Simulation summary

G₀W₀@r2SCAN predicts that AgAsSe2 (R-3m) (on the r2SCAN structure) has a computed energy gap of 0.37 eV. In the lab, AgAsSe2 (rocksalt (B1), Fm-3m) shows a band gap of 0.9 eV. GW (G₀W₀@r2SCAN) predicts that antiferrodistortive TiSrO3 has a computed energy gap of 3.50 eV. Experiment gives TiSrO3 (I4/mcm) a band gap of 3.26 eV (perovskite, single crystal, 3 K, optical absorption). GW (G₀W₀@r2SCAN) predicts that LaCN2F (Cmcm) has a computed energy gap of 4.85 eV. G₀W₀@r2SCAN predicts that the ruthenium germanide Ru2Ge3 (P-4c2) (single point on the r2SCAN geometry) has a computed energy gap of 0.61 eV. Experiment gives Ru2Ge3 (P-4c2) a band gap of 0.34 eV (tetragonal (high-temperature), high-temperature phase, from resistivity, resistivity vs temperature). GW (G₀W₀@r2SCAN) predicts that the silver cobalt oxide AgCoO2 (P63/mmc) has a computed energy gap of 1.68 eV. G₀W₀@r2SCAN, plus r2SCAN's shift by spin-orbit coupling predicts that the rubidium copper zirconium sulfide RbCuZrS3 (Cmcm) (single point on the r2SCAN geometry) has a computed energy gap of 1.72 eV. When RbCuZrS3 (Cmcm) is measured, the band gap is 1.44 eV (diffuse reflectance). GW (G₀W₀@r2SCAN) predicts that Sr3InRhO6 (R-3c) has a computed energy gap of 3.51 eV. G₀W₀@r2SCAN predicts that delafossite AlCuO2 (R-3m) (single point on the r2SCAN geometry) has a computed energy gap of 3.41 eV.